Simulation summary

formula, space group, system, experiment, method, remark, result
Hf2Ti2CrC5, R-3m, -1% biaxial strain in the (0001) plane, -, PET-OMat-S (machine-learned potential), -, strain energy per atom 3.298 meV/atom; average in-plane stress (σxx + σyy)/2 (tensile > 0) -4.902 GPa
Ti3AlC, Pm-3m, -, -, DFT-PBEsol, -, electronic density of states near the Fermi level (within about 0.2 eV) 0.581 states/eV per atom
zinc-blende gallium nitride, -, -1.2% biaxial strain in the (001) plane, "unstrained GaN (zinc blende, F-43m): electronic permittivity 5.35 (single crystal, 300 K)", DFT-PBEsol, -, lowest Γ-point phonon frequency excluding acoustic modes (imaginary reported as negative) 539.4 1/cm; mean high-frequency relative permittivity 5.873
trigonal titanium disulfide, P-3m1, +1.5% biaxial strain in the (0001) plane, -, DFT (LDA), without LO-TO splitting, top zone-centre optical mode 379 1/cm
trigonal In2NP, P-3m1, -, -, DFT (r2SCAN), doubtful: it includes the strain energy of another functional's geometry, ΔEf 0.4 eV per atom
orthorhombic In2AlGaP3As, Pmm2, at 1 GPa, -, DFT-PBE, -, calculated minimum direct band gap 0.919 eV
trigonal V2SSeTe2, P3m1, -, -, rev-vdW-DF2, -, calculated band gap 0.0 eV
rhombohedral Zn2SnGeO6, R3, +1.5% biaxial strain in the (0001) plane, -, HSE06@PBE, -, calculated band gap 3.4 eV
trigonal Cu2ZrBi2, P-3m1, -, -, DFT (r2SCAN), -, electronic density of states near the Fermi level (within about 0.2 eV) 0.372 states/eV per atom
trigonal Ir3Ag2Cu, P3m1, -, -, DFT-PBEsol, -, electronic density of states near the Fermi level (within about 0.4 eV) 0.889 states/eV per atom
monoclinic YTl2GaSe4, P2/m, -, -, PET-OMat-S (machine-learned potential), -, incompressibility 38 GPa
hexagonal InGaO3, P63/mmc, -1.5% uniaxial strain along [0001], "unstrained InGaO3 (P63/mmc): a = 3.31, c = 12.039 Å (diffraction)", DFT-PBEsol, -, a 3.345 Å; lattice constant c 11.88 Å; density ρ 6.707 g/cc; average nearest-neighbor distance 1.987 Å; smallest first-neighbour distance of oxygen 1.931 Å; longest O–neighbour distance in the first coordination sphere 2.188 Å
rutile niobium dioxide, -, -, -, DFT-PBE, -, electronic density of states near the Fermi level (within about 0.2 eV) 0.509 states/eV per atom
hexagonal LaRu3Pb2, P6/mmm, at 6 GPa, -, DFT-PBEsol, -, (V − V0)/V0 -3.950 %
Cd2SeTe, P3m1, -1.5% biaxial strain in the (0001) plane, -, PBE+D3, -, strain energy per atom 3.678 meV/atom; average in-plane stress (σxx + σyy)/2 (tensile > 0) -1.115 GPa
monoclinic In4Ga3AlN8, Pm, +2% biaxial strain in the (001) plane, -, HSE06@PBE, -, calculated band gap 1.5 eV
orthorhombic Mg3Zr3Tl2, Amm2, -, -, MACE-MPA-0 (machine-learned potential), -, V/N 23 Å³/atom
tetragonal Pb6SnSe7, I4/mmm, -, -, DFT (r2SCAN), doubtful: it includes the strain energy of another functional's geometry, ΔEf -0.6 eV per atom
tetragonal BaNi2P2, I4/mmm, -, -, DFT-PBE, -, electronic density of states near the Fermi level (within about 0.2 eV) 0.737 states/eV per atom
monoclinic Sn3GeO8, C2/m, -, -, DFT-PBE, -, ΔEf -1.6 eV per atom
cubic Eu2HgAl, Fm-3m, -, -, DFT-PBEsol, doubtful, electronic density of states near the Fermi level (within about 0.2 eV) 1.365 states/eV per atom; spin polarization near the Fermi level 47.32 %
Na2LiClBr2, P3m1, -, -, PBE+D3, -, calculated minimum direct band gap 4.284 eV
triclinic Se5S, P1, -, -, DFT (LDA), -, calculated band gap 1.0 eV
monoclinic HfCo2PdSi4, Pm, -1.5% biaxial strain in the (010) plane, -, PW91, -, calculated band gap 0.0 eV